DFT results

We ran HSE06+D3 on rock-salt EuTe in Fm-3m and found that its calculated direct gap E_g^dir is 1.17 eV.
When Ruddlesden-Popper Ba2ZrS4 (on the r2SCAN+rVV10 structure) is calculated with G₀W₀@HSE06, the calculated direct gap E_g^dir is 2.10 eV.
When AgSbO3 in Fd-3m is calculated with GGA-PBE, the calculated direct gap E_g^dir is 0.08 eV. Measurements on it find an optical gap of 2.3 eV (at room temperature, by spectroscopic ellipsometry, on a polished pressed pellet).
When TlPbI3 in Cmcm (on the r2SCAN+rVV10 structure) is calculated with HLE17, the calculated direct gap E_g^dir is 2.86 eV. Experiment gives it a band gap of 2.17 eV (single crystal, UV-vis-IR absorption spectroscopy).
When wolframite-type MnWO4 (on the r2SCAN+U structure) is calculated with PBE0, the calculated direct gap E_g^dir is 4.22 eV.
We ran an optimally tuned hybrid on CsSmCdSe3 in Cmcm (on the r2SCAN+rVV10 structure) (remark: 4f levels left out) and found that its calculated direct gap E_g^dir is 3.77 eV. In experiments on it, the band gap is 2.47 eV (single crystal, (010) face).
When phenacite-type Li2MoO4 is calculated with HSE06+D3, the calculated direct gap E_g^dir is 6.16 eV.
We ran HSE on spinel-type K2Zn(CN)4 and found that its calculated direct gap E_g^dir is 7.94 eV.
When scheelite-type LiGdF4 is calculated with HSE, the calculated direct gap E_g^dir is 9.99 eV.
When Cs2Ba3(P2O7)2 in P212121 is calculated with rVV10, the calculated direct gap E_g^dir is 4.56 eV.
When 1T-SnSe2 in P-3m1 is calculated with revPBE (remark: it relaxed far from the starting structure), the calculated direct gap E_g^dir is 1.13 eV. As measured, it has a smallest direct gap of 1.97 eV (CdI2 type, single crystal, 77 K, allowed direct transitions, optical absorption edge).
When rhodochrosite (MnCO3) is calculated with r²SCAN0, the calculated direct gap E_g^dir is 7.03 eV.